We ran r2SCAN on MoWTa [Amm2, No. 38] and found that its average volume per atom is 16 Å³/atom.
When GeSSe [P3m1, No. 156] is calculated with PBE+D3, the average volume per atom is 22 Å³/atom.
When AuCuSb [Pmm2] is calculated with PET-OMat-S (machine-learned potential), the average volume per atom is 19 Å³/atom.
When NbTiZrN3 [Imm2, No. 44] is calculated with PBEsol, the average volume per atom is 11 Å³/atom.
When AgO4I [I41/a] is calculated with LDA, the average volume per atom is 13 Å³/atom. Experimentally, it has a volume of 14.51 Å³/atom (diffraction).
When CSi3 [P3m1, No. 156] is calculated with PBEsol, the average volume per atom is 15 Å³/atom.
When Mg3STe2 [P-3m1, No. 164] is calculated with PET-OMat-S (machine-learned potential), the average volume per atom is 24 Å³/atom.
When Al2InScO6 [R3, No. 146] is calculated with SevenNet-l3i5+D3(BJ) (machine-learned potential), the average volume per atom is 10 Å³/atom.